Simulation summary

cubic Cu4ScY3 (Im-3m, No. 229) by PET-OMAD-S (machine-learned potential) -> volume per atom 19.2 A^3/atom
Mg2Cd2Zn2S5O (Cm) by PBE+D3(BJ) -> volume per atom 20.7 A^3/atom
monoclinic VNbTa2O10 (Pm, No. 6) by RPBE -> volume per atom 14.1 A^3/atom
tetragonal hafnium oxide (P4_2/nmc, No. 137) by PET-MAD-S 1.6 (machine-learned potential) -> volume per atom 11.1 A^3/atom; vs measured: HfO2 (P21/c): volume 11.53 Å³/atom (diffraction)
Hf2N2O (C2/c) by SevenNet-l3i5 (machine-learned potential) -> volume per atom 12.6 A^3/atom
Ni (Fm-3m) by GGA-PBEsol -> volume per atom 10.4 A^3/atom; vs measured: volume 10.94 Å³/atom (diffraction)
orthorhombic SnZnMgO4 (Imma, No. 74) by GGA-PBEsol -> volume per atom 11.4 A^3/atom
SnSiO4 (Pmn21) by MACE-MPA-0 (machine-learned potential) -> volume per atom 10.2 A^3/atom